| Formula | Symmetry | Case | Functional | Result | measured |
|---|---|---|---|---|---|
| K2ZnF4 | I4/mmm | - | SevenNet-l3i5 (machine-learned potential) | formation energy -2.67 eV/atom | - |
| rock-salt strontium selenide | - | -3% biaxial strain in the (001) plane | r²SCAN | energy relative to the unstrained cell 23.42 meV/atom; mean in-plane stress, positive in tension -4.231 GPa | - |
| zinc-blende SiGe | - | -0.5% biaxial strain in the (001) plane | GGA-PBE | hole mass (harmonic mean over directions) 0.153 m_e | - |
| MgPt | P-6m2 | - | PET-OMAD-S (machine-learned potential) | elastic constant C44 50.46 GPa; Poisson's ratio (Hill average) 0.397; longitudinal speed of sound in a polycrystal 3.687 km/s; transverse speed of sound in a polycrystal 1.522 km/s; elastic Debye temperature 203.8 K | - |
| Zr<sub>2</sub>As<sub>2</sub>S | P-3m1 | - | r²SCAN | volume 24.2 Å³/atom | - |
| theta-TaN | P-6m2 | +1.5% uniaxial strain along [0001] | GGA-PBEsol | density of states within about 0.2 eV of the Fermi level 0.034 states/eV per atom; energy relative to the unstrained cell 5.836 meV/atom; uniaxial stress, positive in tension 11.58 GPa | - |
| Mg<sub>4</sub>RhAu<sub>3</sub> | Im-3m | - | r²SCAN | density of states within about 0.4 eV of the Fermi level 0.393 states/eV per atom; energy of mixing from MgRh and MgAu in the Pm-3m structure -7.724 meV/atom | - |
| Li<sub>8</sub>Se<sub>3</sub>O | Pm-3m | - | LAK | mean electron effective mass 0.48 m_e | - |
| zinc-blende InP | F-43m | - | GGA-PBEsol | mean lattice thermal conductivity at 300 K 66.46 W/(m K); mean lattice thermal conductivity at 300 K with a single isotope of each element 67.20 W/(m K) | thermal conductivity = 68 W/(m K) (300 K, handbook value) |
| TiTaNb<sub>2</sub> | P4mm | on the lattice of TiTaW2 | GGA-PBEsol | mean distance to the nearest neighbour 2.753 Å; mean distance from the Nb site to its first shell of neighbours 2.871 Å | - |
| NaYSe<sub>2</sub> | R-3m | - | GW (G₀W₀@PBE) | computed band gap 3.05 eV | - |
| AgCuAl | P3m1 | on the lattice of NiCuAl | GGA-PBEsol | resistivity from phonons at 300 K (in the basal plane) 4.067 μΩ cm; resistivity from phonons at 300 K (along c) 2.916 μΩ cm; electron-phonon coupling constant λ 0.192; electrons' mean free path at 300 K 26.29 nm | - |
| rock-salt calcium telluride | - | - | DFT-LDA | computed band gap 1.23 eV | optical gap = 4.1 eV |
| B1 sodium bromide | - | - | GGA-PBEsol | lattice constant a 5.921 Å; density 3.292 g/cm³; mean distance to the nearest neighbour 2.961 Å; mean distance from Na to its 6 nearest neighbours 2.961 Å | a = 5.97 Å, density = 3.207 g/cm³ (single crystal) |
| Na3LiO2 | Pn-3m | - | GGA-PBEsol | density 2.328 g/cm³; mean distance to the nearest neighbour 2.321 Å; lattice constant a 5.360 Å; mean distance from Li to its 4 nearest neighbours 2.321 Å; mean distance from Na to its 4 nearest neighbours 2.321 Å | - |
| LaIn | Pm-3m | on the lattice of YIn | DFT-LDA | density of states within about 0.2 eV of the Fermi level 0.743 states/eV per atom; mean Fermi velocity 3.245 10⁵ m/s; shear modulus (Hill average) 21.92 GPa; Young's modulus (Hill average) 61.48 GPa; elastic constant C11 109.3 GPa; elastic constant C12 102.5 GPa | - |